Calculated properties

compound & symmetry & case & experiment & functional & remark & result \\
\hline
Pb2ZnO2I2 & No. 12 & fixed Pb2CdO2I2 cell & - & r2SCAN+rVV10 & - & lowest optical phonon at the zone centre (negative if imaginary) 42.57 cm⁻¹ \\
Rh-Ga-Al compound Rh4GaAl3 & No. 123 & - & - & MACE-MPA-0 (machine-learned potential) & - & lowest optical phonon at the zone centre (negative if imaginary) 110.5 cm⁻¹ \\
La-Cd compound LaCd2 & No. 191 & - & - & DFT (PBEsol) & - & density of states within about 0.2 eV of the Fermi level 0.670 states/eV per atom; mean Fermi velocity 5.080 10⁵ m/s; Drude plasma energy (mean over directions) 4.543 eV; Drude plasma energy (in the basal plane) 3.640 eV; Drude plasma energy (along c) 5.952 eV; resistivity times mean free path, ρλ (mean over directions) 12.95 10⁻¹⁶ Ω m² \\
magnesium zinc selenide (MgZnSe2) & No. 31 & - & - & hybrid DFT (HSE06) & - & density 4.491 g/cm³; mean distance to the nearest neighbour 2.464 Å; lattice constant a 3.868 Å; lattice constant b 7.826 Å; lattice constant c 6.048 Å; mean distance from the Zn site to its 4 nearest neighbours 2.484 Å \\
titanium palladium silicide (TiPdSi) & No. 189 & - & - & MACE-MPA-0 (machine-learned potential) & - & shear modulus (Hill average) 68.57 GPa; Young's modulus (Hill average) 178.7 GPa; elastic constant C11 222.9 GPa; elastic constant C12 87.92 GPa; elastic constant C13 134.5 GPa; elastic constant C33 207.0 GPa \\
tin silicide (SnSi2) & No. 12 & - & - & DFT-LDA & - & computed band gap 0.19 eV \\
magnesium indium gallium oxide (Mg3InGaO6) & No. 160 & - & - & DFT (PBEsol) & doubtful & hole mass (harmonic mean over directions) 2.191 m_e \\
fcc Zn & - & - & Zn (P63/mmc): plasma energy = 10.01 eV & DFT (r2SCAN) & - & density of states within about 0.4 eV of the Fermi level 0.301 states/eV per atom; Drude plasma energy (mean over directions) 11.63 eV; resistivity times mean free path, ρλ (mean over directions) 6.009 10⁻¹⁶ Ω m² \\
ScCd3AlO6 & R3m & at 4 GPa & - & r2SCAN+rVV10 & - & computed smallest direct gap 1.161 eV \\
Cs4STe & No. 166 & - & - & hybrid DFT (HSE06) & - & formation energy -1.10 eV/atom \\
KNa2Au3SbP & R3m & -1.6% biaxial strain in the (0001) plane & - & DFT (r2SCAN) & - & lowest optical phonon at the zone centre (negative if imaginary) 34.21 cm⁻¹ \\
cadmium magnesium oxide (CdMgO2) & No. 123 & - & - & hybrid DFT (HSE06) & - & volume 11.5 Å³/atom \\
Ag2SrGeCl6 & No. 146 & - & - & r2SCAN+rVV10+SOC & - & formation energy -1.37 eV/atom \\
Pd-In compound Pd3In & No. 221 & +1% uniaxial deformation along [001] & - & hybrid DFT (HSE06) & - & lowest optical phonon at the zone centre (negative if imaginary) 115.3 cm⁻¹ \\
Cs2Cd2SSe2 & No. 12 & - & - & optB86b-vdW & doubtful: it includes the strain energy of another functional's geometry & formation energy -0.97 eV/atom \\
strontium ruthenium oxide (SrRuO3) & No. 74 & - & - & DFT (r2SCAN) & - & lowest optical phonon at the zone centre (negative if imaginary) 61.55 cm⁻¹ \\
strontium scandium oxide (Sr3Sc2O7) & No. 139 & - & - & DFT (PBEsol) & - & lowest optical phonon at the zone centre (negative if imaginary) 49.95 cm⁻¹ \\
FrInO2 & I-42d & +2% uniaxial strain along [100] & - & DFT (PBEsol) & without LO-TO splitting & highest zone-center phonon 652 cm-1 \\
tantalum niobium carbide (Ta5NbC4) & No. 83 & at 1.5 GPa & - & CHGNet 0.3.0 (machine-learned potential) & - & volume 12.4 Å³/atom \\
Sr-Cd-Pt-Pb compound SrCd2PtPb & No. 107 & - & - & DFT (PBEsol) & - & formation energy -0.38 eV/atom \\
Ca6SiGeO2 & Fm-3m & - & Ca6SiGeO2 (alloy, Pnma): band gap = 0.84 eV (diffuse reflectance) & hybrid DFT (HSE06) & - & computed band gap 0.48 eV \\
sodium lithium beryllium antimonide (NaLiBe2Sb2) & No. 164 & +3.6% uniaxial deformation along [11-20] & - & hybrid DFT (HSE06) & - & computed band gap 1.18 eV \\
barium copper silicide (BaCu2Si) & No. 59 & fixed BaNi2Si cell & - & mBEEF & - & density of states within about 0.2 eV of the Fermi level 0.302 states/eV per atom \\
Li2MgCdSb2 & P-4m2 & - & - & BLYP & - & computed smallest direct gap 0.928 eV \\